Simulation summary

With r2SCAN, from the Fermi surface, we obtain for LuHfCu3Al (space group P63mc) a ⟨ωp⟩ of 3.30 eV.

Calculations on orthorhombic ScWRe (space group Imma) with r2SCAN, from the Fermi surface yield a ⟨ωp⟩ of 5.05 eV.

Calculations on La2AlGe2 (space group Amm2) with r2SCAN, from the Fermi surface yield a ⟨ωp⟩ of 2.29 eV.

With r2SCAN, from the Fermi surface, we obtain for Pt2Te3 (space group R-3m) a ⟨ωp⟩ of 3.69 eV.

Calculations on rock-salt YSb with r2SCAN+rVV10, from the Fermi surface yield a ⟨ωp⟩ of 2.24 eV.

With r2SCAN, from the Fermi surface, we obtain for spinel CuCo2S4 a ⟨ωp⟩ of 2.52 eV.

Calculations on cubic Y4Rh7Ge6 (space group Im-3m) with r2SCAN, from the Fermi surface yield a ⟨ωp⟩ of 2.83 eV.

Calculations on orthorhombic Na3Zn2Bi3 (space group Cmcm) with r2SCAN+rVV10, from the Fermi surface yield a ⟨ωp⟩ of 1.08 eV.

Calculations on orthorhombic RbNb2O4 (space group Cmc21) with PBEsol, from the Fermi surface yield a ⟨ωp⟩ of 2.21 eV.

With r2SCAN, from the Fermi surface, we obtain for Y2Ni17 (space group R-3m) a ⟨ωp⟩ of 3.14 eV.

Calculations on rock-salt ZrN with r2SCAN, from the Fermi surface yield a ⟨ωp⟩ of 8.93 eV. In the lab, ZrN (Fm-3m) shows a plasma energy of 8.08 eV (film, Drude-Lorentz fit to a published dielectric function).

Calculations on Hf2TeS3 (space group P3m1) with r2SCAN, from the Fermi surface yield a ⟨ωp⟩ of 1.92 eV.

Calculations on Zn2AuGaO4 (space group R3m) with r2SCAN, from the Fermi surface yield a ⟨ωp⟩ of 1.97 eV.

With r2SCAN, from the Fermi surface, we obtain for tetragonal SrAg2Zn2 (space group I4/mmm) a ⟨ωp⟩ of 5.83 eV.

Calculations on monoclinic Ba2Pb2BiO8 (space group C2/m) with r2SCAN, from the Fermi surface yield a ⟨ωp⟩ of 1.32 eV.

With r2SCAN+rVV10, from the Fermi surface, we obtain for tetragonal LaRuSi (space group P4/nmm) a ⟨ωp⟩ of 3.58 eV.